Task: estimate the r2SCAN meta-GGA result for MgGeN2 (space group I-42d) (-1.2% biaxial strain in the (110) plane).
Answer: calculated energy gap 3.2 eV
When MgGeN2 (Pna21) is measured, the band gap is 4.28 eV (film, optical transmittance).

Q: What does PET-OMAD-S (machine-learned potential) give for ordered In$_{0.2}$Al$_{0.8}$P (space group R3m, no. 160) (3 GPa)?
A: The lowest optical-branch frequency at the BZ center (negative for an imaginary mode) is 46.42 cm^-1.

Q: What does SCAN give for Nb$_{2}$V$_{3}$Fe intermetallic (space group R$\bar{3}$m, no. 166) ((0001) biaxial strain, ε = +1.5%)?
A: The density of states within about 0.2 eV of the Fermi energy is 0.815 states/eV per atom.

Q: What does HSE06+D3 give for XeF$_{2}$ (space group I4/mmm, no. 139)?
A: The calculated energy gap is 4.8 eV.

Task: estimate the rev-vdW-DF2 result for ordered Zn$_{0.25}$Cd$_{0.75}$Te (space group R3m, no. 160).
Answer: conduction-band effective mass 0.04 mₑ

Q: What does WC give for SrYB2O6 (space group R-3, No. 148) (remark: without LO-TO splitting)?
A: The ω$_{max}$(Γ) is 1238 cm^-1.

Task: estimate the PET-OMat-S+D3(BJ) (machine-learned potential) result for Li$_{2}$InGaSe$_{4}$ (lithium indium gallium selenide) (space group I$\bar{4}$, no. 82) (remark: without LO-TO splitting).
Answer: ω$_{max}$(Γ) 383 cm^-1

Task: estimate the HSE06 hybrid DFT result for LuOBr (space group P4/nmm) (remark: doubtful: it includes the strain energy of another functional's geometry).
Answer: formation energy -3.1 eV atom⁻¹